Computed values

DFT-r2SCAN gives Ru2MnSb [P4/mmm] a largest local moment of 3.81 Bohr magnetons, a volume magnetization μ0M of 0.00 T, a magnitude of the spin polarization at the Fermi level of 0.0 % and an energy by which FM order is favored over the best competing order of -10.3 meV per magnetic atom. Experimentally, Ru2MnSb (Fm-3m) has an ordered moment of 4.4 μB (for Mn, neutron diffraction).
r2SCAN+U predicts that cobalt manganese oxide (Co3Mn7O16) [Pm, no. 6] (remark: the magnetic order is undecided) has a largest local moment of 4.05 Bohr magnetons and an energy by which FM order is favored over the best competing order of -34 meV per magnetic atom.